DFT results

| Crystal | Symmetry | Theory | net magnetic moment μ [μB/atom] | experiment |
|---|---|---|---|---|
| cubic AmMnSr2O6 | Fm-3m, #225 | r2SCAN+U | 0.00 | - |
| orthorhombic IrAgLi2F8 | Cmmm, #65 | DFT (r2SCAN) | 0.00 | - |
| CoGeAs | P21/c | DFT (r2SCAN) | 0.00 | - |
| tetragonal InY4 | I4/m, #87 | DFT (r2SCAN) | 0.37 | - |
| tetragonal MnCr2GeN | I4/mcm, #140 | DFT (r2SCAN) | 0.20 | - |
| trigonal ZnAgGdP2 | P3m1, #156 | DFT (r2SCAN) | 0.00 | - |
| tetragonal AlMnFe2 | I4mm, #107 | DFT (r2SCAN) | 0.00 | AlMnFe2 (Fm-3m): saturation moment per atom 0.3425 μB (2 K, spontaneous magnetization) |
| monoclinic CuNa2Br4 | C2/m, #12 | r2SCAN+U+rVV10 | 0.00 | - |
| trigonal OsCoSrO6 | P312, #149 | r2SCAN+U | 0.00 | - |
| monoclinic Ag2Pt3Pd4 | C2/m, #12 | DFT (r2SCAN) | 0.10 | - |
| ScTi5Pd6 | Immm | DFT (r2SCAN) | 0.00 | - |
| tetragonal Ga2CuIr2FeTi2 | P-4m2, #115 | DFT (r2SCAN) | 0.00 | - |
| monoclinic MnC2O4·2H2O | - | r2SCAN+U+rVV10 | 0.00 | - |
| K2YPuO6 | Fm-3m | r2SCAN+U | 0.00 | - |
| tetragonal ReZnSr2O6 | I4/m, #87 | DFT (r2SCAN) | 0.10 | - |
| Ti2MnSi2 | Immm | DFT (r2SCAN) | 0.00 | - |